Calculated properties

DFT-PBE gives h-scandium nitride (P63/mmc) (remark: without LO-TO splitting) a highest-frequency Γ mode without LO–TO splitting of 497 cm^-1. As measured, ScN (Fm-3m) has a highest zone-centre phonon of 340.7 cm⁻¹ (film, spectroscopic ellipsometry).
DFT-PBEsol gives ScNi6C2Te2 (Pm) (-1.2% biaxial strain in the (100) plane) a cell length a of 6.485 angstrom, a lattice constant b of 3.557 angstrom, a c lattice constant of 6.950 angstrom, a density of 7.250 g/cm3, a nearest-neighbor distance averaged over all atoms of 2.019 angstrom and a shortest C–neighbor distance in the first coordination shell of 1.806 angstrom.
PBE+D3 gives 1T-SnSe2 (P-3m1) a lowest optical phonon frequency at Γ (imaginary shown as negative) of 119.5 cm^-1.
DFT-HSE06 predicts that aluminum indium arsenide (AlIn3As4) (P-43m) has a calculated minimum vertical band gap of 0.827 eV.
DFT-PBE gives cubic double perovskite barium iron molybdate (at 1.5 GPa) a cell length a of 8.102 angstrom, a density of 6.525 g/cm3, a nearest-neighbor distance averaged over all atoms of 2.152 angstrom, a shortest O–neighbor distance in the first coordination shell of 1.956 angstrom, a distance from O to its farthest first-shell neighbor of 2.095 angstrom and a ΔV/V of -1.060 %. As measured, Ba2FeMoO6 (double perovskite, Fm-3m) at ambient pressure has a = 8.06 Å.
DFT (LDA) predicts that strontium hafnium lead oxide (Sr2HfPbO6) (Fm-3m) has a calculated VBM–CBM gap of 2.39 eV.
DFT-PBE gives europium calcium manganese phosphide (EuCaMn4P4) (P2/m) (+1.6% biaxial strain in the (001) plane, other dimensions held) a maximum local spin moment of 6.425 μB, a strain energy of 5.500 meV/atom and a mean biaxial stress (tension positive) of 3.325 GPa.
SevenNet-0 (machine-learned potential) predicts that Sn2CSi2 (R3m) has a cell volume per atom of 20.8 A^3/atom.
DFT-PBEsol predicts that a two-dimensional crystal of Al3Se2S (remark: doubtful) has a hole conductivity effective mass (directional harmonic mean) of 2.668 mₑ.
SevenNet-0 (machine-learned potential) gives CdZnSSe (P3m1) (+2.4% biaxial strain in the (0001) plane, other dimensions held) a strain energy of 10.05 meV/atom and a mean biaxial stress (tension positive) of 2.553 GPa.
optB88-vdW predicts that Sr2HfSnO6 (C2/m) (at 1.5 GPa) (remark: doubtful) has an electron effective mass of 0.41 mₑ.
DFT-PBEsol predicts that Sn3SiGe4 (P-43m) has an average DOS within approximately ±0.2 eV of the Fermi level of 0.030 states/eV per atom.
PET-OMat-S (machine-learned potential) gives lanthanum palladium phosphide (LaPd2P2) (I4/mmm) a lowest optical phonon frequency at Γ (imaginary shown as negative) of 75.65 cm^-1.
PET-OMAD-S (machine-learned potential) predicts that hafnium titanium niobium nitride (Hf2TiNbN4) (Pmn21) has a cell volume per atom of 10.6 A^3/atom.
DFT-PBE gives manganese platinum phosphide (Mn3Pt20P6) (Fm-3m) a cell length a of 12.16 angstrom.
DFT-PBEsol gives δ-molybdenum mononitride (P63mc) a cell length a of 5.691 angstrom, a c lattice constant of 5.618 angstrom, a density of 9.271 g/cm3 and a nearest-neighbor distance averaged over all atoms of 2.132 angstrom. In the lab, it shows a = 5.742, c = 5.619 Å (hexagonal delta, powder XRD). In the lab, MoN (hexagonal) shows a density of 9.18 g/cm³ (theoretical density).